HSE run on CaTa2O6 (calcium metatantalate) [No. 123] finished: mean atomic volume = 13.4 Å3/atom; vs experimental value: CaTa2O6 (Pnma): volume 12.41 Å³/atom (diffraction)
rVV10 run on InSSb3Te5 [No. 8] finished: mean atomic volume = 32.4 Å3/atom
GGA-PBEsol run on Al3InN4 [No. 6], +3% biaxial strain in the (001) plane finished: mean atomic volume = 12.1 Å3/atom
r²SCAN run on CNNb2Ta2 [No. 156] finished: mean atomic volume = 13.8 Å3/atom
PET-OMat-S (machine-learned potential) run on Al3S4 [No. 12] finished: mean atomic volume = 17.8 Å3/atom
GGA-PBEsol run on HfTiNi2Cu2In2 [I-4] finished: mean atomic volume = 15.3 Å3/atom
MS-B86bl run on Ga2Al2As3Sb [R3m] finished: mean atomic volume = 25.0 Å3/atom
GGA-PBEsol run on Nb2MnIn [P4/mmm] finished: mean atomic volume = 16.6 Å3/atom
PET-OMat-S (machine-learned potential) run on Cl6FeKY [No. 149] finished: mean atomic volume = 30.2 Å3/atom
r²SCAN run on Ag3Cu5 [P2/m] finished: mean atomic volume = 13.8 Å3/atom
HSE run on Sb (antimony) [No. 229], at 1 GPa finished: mean atomic volume = 25.7 Å3/atom; vs experimental value: Sb (R-3m) at ambient pressure: volume 29.96 Å³/atom (4 K, diffraction)
r²SCAN run on MgZn2 [No. 15] finished: mean atomic volume = 16.3 Å3/atom; vs experimental value: MgZn2 (P63/mmc): volume 16.23 Å³/atom (diffraction)